Simulation summary

Pb<sub>2</sub>Hg<sub>3</sub>SeTe<sub>4</sub> in Immm; HSE06 (remark: doubtful: it includes the strain energy of another functional's geometry); formation enthalpy: -0.21 eV/atom
HfAuGeSi in P4/nmm; r²SCAN+rVV10 (remark: doubtful: it includes the strain energy of another functional's geometry); formation enthalpy: -0.33 eV/atom
Sr<sub>3</sub>CoN<sub>3</sub> in Cmcm; MACE-MPA-0 (machine-learned potential); formation enthalpy: -0.54 eV/atom
Ti<sub>7</sub>Ru in I4/mmm; r²SCAN+SOC; formation enthalpy: -0.13 eV/atom
NaHF2 in R-3m; N12; formation enthalpy: -2.30 eV/atom; vs observed: formation enthalpy = -920.5 kJ/mol (298.15 K, evaluated thermochemical table)
Ti<sub>2</sub>CoN<sub>2</sub> in I4/mmm; RPA@PBEsol (remark: doubtful: it includes the strain energy of another functional's geometry); formation enthalpy: -1.31 eV/atom
Nb4TiC5 in R-3m; r²SCAN+rVV10 (remark: doubtful: it includes the strain energy of another functional's geometry); formation enthalpy: -0.79 eV/atom
Sn<sub>2</sub>Mn<sub>3</sub>S<sub>3</sub>Se<sub>2</sub> in R3m; PET-OMat-S (machine-learned potential); formation enthalpy: -0.36 eV/atom
Lu3CP in Cmcm; r²SCAN-L (remark: doubtful: it includes the strain energy of another functional's geometry); formation enthalpy: -0.92 eV/atom
RuMoS4Cl in P4/nmm; rVV10; formation enthalpy: -0.35 eV/atom
CoNiAs in F-43m; HSE06 (remark: doubtful: it includes the strain energy of another functional's geometry); formation enthalpy: -0.03 eV/atom
Hg2MgZn3S6 in Pm; PET-OMat-S (machine-learned potential); formation enthalpy: -0.66 eV/atom